Computed values

PET-OMAD-S (machine-learned potential) predicts that CsGaTe2 [C2/c] has a volume of 38.9 Å³ per atom.
DFT-r2SCAN gives Co4N [Pm-3m] (+1% uniaxial strain along [111]) a volume of 10.2 Å³ per atom.
PET-OMat-S (machine-learned potential) gives rhombohedral Ga1 La1 Ni1 Zn1 [No. 160] a volume of 20.0 Å³ per atom.
r²SCAN+SOC predicts that MgZrAu2 [P63/mmc] has a volume of 19.1 Å³ per atom.
MS0 gives Al3B2As5 [Imm2] a volume of 19.0 Å³ per atom.
DFT-PBEsol gives layered antiperovskite Li7O2Br3 [I4/mmm] a volume of 13.6 Å³ per atom. In experiments on it, the volume is 14.66 Å³/atom (diffraction).
mBEEF predicts that trigonal cesium hexachloroplumbate(IV) [No. 164] has a volume of 33.9 Å³ per atom. As measured, Cs2PbCl6 (Fm-3m) has a volume of 31.39 Å³/atom (diffraction).
DFT (LDA) gives tetragonal Al2 Ga2 In3 P7 [No. 119] a volume of 21.9 Å³ per atom.